Calculations on huntite-type PrFe3(BO3)4 with r2SCAN+U yield a volume per atom of 10.2 Å³/atom.
With HSE06, we obtain for Ho3ScO6 (space group R-3) a volume per atom of 13.8 Å³/atom.
With r2SCAN, we obtain for Ti3Co2Ga3 (space group P4/mmm) a volume per atom of 14.0 Å³/atom.
With r2SCAN, we obtain for Bi3ScO6 (space group R-3) a volume per atom of 15.9 Å³/atom.
With r2SCAN, we obtain for PmIrSi2 (space group Cmcm) a volume per atom of 18.6 Å³/atom.
With r2SCAN, we obtain for LuMn2Si2 (space group I4/mmm) a volume per atom of 15.2 Å³/atom.
As measured, Na3CrF6 (P21/c) has a volume of 12.39 Å³/atom (diffraction). Calculations on cryolite-type sodium hexafluorochromate(III) with r2SCAN+U yield a volume per atom of 12.1 Å³/atom.
With r2SCAN, we obtain for AgCuHgGeTe4 (space group I-4) a volume per atom of 30.4 Å³/atom.
Calculations on CsNbN2 (space group Fd-3m) with r2SCAN yield a volume per atom of 22.0 Å³/atom.
Calculations on Hf24FeGe15 (space group Imm2) with r2SCAN yield a volume per atom of 18.7 Å³/atom.
Calculations on Sc2RuPd (space group P4/mmm) with r2SCAN yield a volume per atom of 17.0 Å³/atom.
Calculations on In7Ga8Al16CrO48 (space group C2) with r2SCAN yield a volume per atom of 11.5 Å³/atom.
With r2SCAN, we obtain for Ga3O3N (space group Imm2) a volume per atom of 10.2 Å³/atom.
Calculations on Cs2BeF4 (space group Pnma) with r2SCAN+rVV10 yield a volume per atom of 18.5 Å³/atom.
Calculations on PrPt2Si (space group Pnma) with r2SCAN yield a volume per atom of 18.7 Å³/atom.
With r2SCAN+rVV10, we obtain for Y6CrGe2S14 (space group P1) a volume per atom of 20.8 Å³/atom.
Calculations on CeCuSi2 (space group Cmcm) with r2SCAN yield a volume per atom of 18.0 Å³/atom.
In the lab, Rb2PdBr6 (Fm-3m) shows a volume of 27.94 Å³/atom (diffraction). Calculations on vacancy-ordered double perovskite rubidium hexabromopalladate with r2SCAN+rVV10 yield a volume per atom of 30.4 Å³/atom.
Calculations on Ag8PbCd3Si4Te8Se8 (space group C2) with r2SCAN+rVV10 yield a volume per atom of 28.1 Å³/atom.
With r2SCAN+rVV10, we obtain for Ag2InGaTe2Se2 (space group C2) a volume per atom of 28.8 Å³/atom.
With rev-vdW-DF2, we obtain for TaHSe (space group P-3m1) a volume per atom of 14.6 Å³/atom.
Calculations on strontium thioaluminate (space group Cccm) with r2SCAN yield a volume per atom of 23.7 Å³/atom.
With r2SCAN, we obtain for RbAgZrTe3 (space group P2_1/m) a volume per atom of 33.3 Å³/atom.
With r2SCAN, we obtain for Y2Rh2Al (space group Immm) a volume per atom of 20.1 Å³/atom.
With r2SCAN+rVV10, we obtain for ScTi (space group Pbcm) (no spin) a volume per atom of 21.0 Å³/atom.
Calculations on RbHgI3 (space group P2_1/c) with r2SCAN+rVV10 yield a volume per atom of 42.6 Å³/atom.
With r2SCAN, we obtain for Ba6NiCu (space group P-31c) a volume per atom of 50.4 Å³/atom.
Experiment gives Ti2Pd3 (Cmcm) a volume of 15.33 Å³/atom (diffraction). Calculations on Ti2Pd3 (space group Cmcm) with r2SCAN yield a volume per atom of 15.4 Å³/atom.
With r2SCAN, we obtain for Ba4Mo3O10 (space group P21) a volume per atom of 15.3 Å³/atom.
Calculations on CdBe2Se3 (space group Fdd2) with r2SCAN+rVV10 yield a volume per atom of 20.3 Å³/atom.
With r2SCAN+U+rVV10, we obtain for LuCu6O8 (space group Fm-3m) a volume per atom of 12.9 Å³/atom.
Calculations on KLiTe2 (space group Pnma) with r2SCAN+rVV10 yield a volume per atom of 31.8 Å³/atom.